DFT results

Ba7VW8O32 (space group P1) by B3LYP -> ΔEf -2.8 eV/atom
GdCo2Ni2B (space group Cmmm) by r2SCAN -> ΔEf -0.3 eV/atom
Sr4Sn11NbO16 (space group P1) by r2SCAN -> ΔEf -1.8 eV/atom
ZrTaN2 (space group P4/mmm) by LDA -> ΔEf -1.7 eV/atom
orthorhombic PtGe by r2SCAN -> ΔEf -0.5 eV/atom; vs expt.: formation enthalpy = -90.79 kJ/mol, or -0.4705 eV/atom (direct synthesis calorimetry)
Bi16Sc15MoO48 (space group R3) by r2SCAN -> ΔEf -2.5 eV/atom
Ag2MgGeS4 (space group Pc) by r2SCAN -> ΔEf -0.7 eV/atom
Sr20Au7GaO32 (space group I-42m) by r²SCANh -> ΔEf -2.2 eV/atom
GeTe3 (space group Pmm2) by r²SCAN+rVV10 -> ΔEf 0.1 eV/atom
YTaGe (space group P4/nmm) by r2SCAN -> ΔEf -0.7 eV/atom
Cu2HgIn2S5 (space group Cm) by r2SCAN -> ΔEf -0.5 eV/atom
Ca4Ag3Zn (space group Pmm2) by r2SCAN -> ΔEf -0.3 eV/atom
ScHf2Sb (space group I-4) by r²SCAN+rVV10 -> ΔEf -0.5 eV/atom
La3NiGa (space group C2/m) by r2SCAN -> ΔEf -0.4 eV/atom
Ca3SnTe4 (space group R-3m) by r²SCANh -> ΔEf -1.5 eV/atom
Fe17Ni12 (space group I-43m) by r2SCAN -> ΔEf 0.0 eV/atom
Sr4Ca3Co4Sn(PO4)8 (space group P1) by r²SCAN+U -> ΔEf -2.7 eV/atom
Be15MoO16 (space group Cm) by r2SCAN -> ΔEf -2.7 eV/atom
Ta3N5 (space group Cmcm) by r²SCANh -> ΔEf -1.3 eV/atom; vs expt.: formation enthalpy = -849.8 kJ/mol (powder, high-temperature oxide melt drop solution calorimetry)
β-PbO (space group Pbcm) by r²SCAN+rVV10 -> ΔEf -1.3 eV/atom; vs expt.: formation enthalpy = -52.07 kcal/mol, or -1.129 eV/atom (yellow, orthorhombic, 298 K)
Ba24NiV7O40 (space group I-4m2) by r²SCAN+U -> ΔEf -2.9 eV/atom
HgSnS3 (space group P21/m) by r2SCAN -> ΔEf -0.4 eV/atom
Ba4ZnO (space group Cmcm) by r2SCAN -> ΔEf -1.0 eV/atom
In6IrO12 (space group R-3) by r²SCAN+rVV10 -> ΔEf -1.6 eV/atom